## CdHg<sub>2</sub>Se<sub>3</sub> [Cc]
SOGGA11 results
volume per atom: 32 A^3/atom

## La<sub>2</sub>Zn<sub>3</sub>Ga<sub>2</sub> [C2/m]
HSE12 results
volume per atom: 22 A^3/atom

## Hf<sub>2</sub>Zr<sub>2</sub>C<sub>3</sub> [P-1]
MACE-MPA-0 (machine-learned potential) results
volume per atom: 15 A^3/atom

## Zn<sub>6</sub>Te<sub>5</sub>S [P31m]
Stillinger-Weber (force field) results
volume per atom: 27 A^3/atom

## ErNiC<sub>2</sub> [Amm2]
MACE-MPA-0 (machine-learned potential) results
volume per atom: 12 A^3/atom

## Sc<sub>2</sub>ZrO [Cmmm]
HSE06 results
volume per atom: 18 A^3/atom

## Hf3Rh4Ni [P4/mmm]
r²SCAN results
volume per atom: 16 A^3/atom

## Co<sub>3</sub>Pd [I4/mmm]
MACE-MPA-0 (machine-learned potential) results
volume per atom: 12 A^3/atom

## ZrTaC<sub>2</sub> [P4/nmm]
MACE-MPA-0 (machine-learned potential) results
volume per atom: 12 A^3/atom

## Ca<sub>3</sub>MgO<sub>8</sub> [R-3]
r²SCAN results
volume per atom: 12 A^3/atom

## W<sub>5</sub>Mo<sub>3</sub> [R32]
EAM (force field) results
volume per atom: 17 A^3/atom

## AuAg5 [Pm]
PET-OMAD-S (machine-learned potential) results
volume per atom: 17 A^3/atom

## BaSrSO [I-4m2]
LDA results
volume per atom: 24 A^3/atom

## Sc<sub>4</sub>Al<sub>2</sub>As<sub>5</sub>Se [P1]
r²SCAN results
volume per atom: 20 A^3/atom

## Nb<sub>2</sub>Ru<sub>3</sub> [I4/mmm]
MACE-MPA-0 (machine-learned potential) results
volume per atom: 16 A^3/atom

## Cd<sub>3</sub>STe<sub>2</sub> [P3m1]
HSE06 results
volume per atom: 32 A^3/atom

## Li2LaSbO4 [Imma]
HSE06 results
volume per atom: 14 A^3/atom

## Ba<sub>2</sub>ZnNAs [P2<sub>1</sub>/m]
MS-PBEl results
volume per atom: 27 A^3/atom

## hexagonal trisodium phosphide [P6<sub>3</sub>/mmc]
PBEsol results
volume per atom: 23 A^3/atom
measured: volume = 23.32 Å³/atom (165 K, diffraction)

## antifluorite dimagnesium silicide
PBEsol results
volume per atom: 21 A^3/atom
measured: volume = 21.22 Å³/atom (diffraction)

## LaYSc2O8 [Cm]
PBEsol results
volume per atom: 12 A^3/atom

## SrPbCu<sub>4</sub>O<sub>6</sub> [C2/m]
PBEsol results
remark: doubtful: it relaxed to a cell whose proportions differ from the given one's by over 8%
volume per atom: 13 A^3/atom

## TaNbNi2Pt2 [Pmm2]
PBEsol results
volume per atom: 14 A^3/atom

## VPd3 [P63/mmc]
SevenNet-l3i5 (machine-learned potential) results
volume per atom: 15 A^3/atom
measured: VPd3 (I4/mmm): volume = 14.34 Å³/atom (diffraction)

## Cu6Pd2Sn3 [C2/m]
r2SCAN+rVV10 results
volume per atom: 15 A^3/atom

## Al5N2PAs2 [Imm2]
SevenNet-l3i5 (machine-learned potential) results
volume per atom: 17 A^3/atom

## SrNa2SeS [C2/m]
PBEsol results
volume per atom: 26 A^3/atom

## SrPb<sub>2</sub>Te<sub>3</sub> [P-3m1]
HSE06 results
volume per atom: 36 A^3/atom

## Pd<sub>2</sub>In<sub>3</sub>Pb [Fmm2]
MACE-MPA-0 (machine-learned potential) results
volume per atom: 22 A^3/atom

## B19 WIr
PET-OMat-S (machine-learned potential) results
volume per atom: 15 A^3/atom
measured: volume = 14.78 Å³/atom (diffraction)

## ZrH2S2 [C2/m]
r2SCAN+D3(BJ) results
remark: doubtful
volume per atom: 19 A^3/atom

## Sc<sub>3</sub>ZnAl<sub>3</sub>Si<sub>2</sub> [P-62m]
MACE-MPA-0 (machine-learned potential) results
volume per atom: 17 A^3/atom